Calculated properties

Crystal & Space group & System & Theory & Volume [Å³ per atom] & expt. \\
\hline
rhombohedral NiF$_{3}$ & R-3c & - & HSE12s & 11.5 & - \\
Fr2NaScBr2Cl4 & I4/mmm & - & r²SCAN+SOC & 31.5 & - \\
ZnTiIrGa & F-43m & - & r²SCAN & 14.4 & - \\
TiTaGeSi$_{3}$ & C2 & - & HISS & 14.4 & - \\
Sc$_{2}$S$_{3}$ (scandium sulfide) & P-3m1 & - & r²SCAN+rVV10 & 21.5 & - \\
Pb3Si2Ge & Cm & - & HSE06 & 30.0 & - \\
CsBaP (cesium barium phosphide) & P4/nmm & - & PBEsol & 40.6 & - \\
FeCr$_{2}$S$_{4}$ (iron chromium sulfide) & C2/m & under 12 GPa & r²SCAN+rVV10 & 12.4 & FeCr2S4 (Fd-3m) at ambient pressure: volume = 17.83 Å³/atom (diffraction) \\
Ta4CP2N & P-3m1 & - & PBEsol & 13.1 & - \\
Hf4PtPd & P4/mmm & -2.4% uniaxial strain along [001] & PBEsol & 18.7 & - \\
NbTiS4 & P-1 & - & HSE06+D3(BJ) & 17.7 & - \\
HfZrTiSe$_{6}$ (hafnium zirconium titanium selenide) & P312 & under 1 GPa & HSE06+D3(BJ) & 22.1 & - \\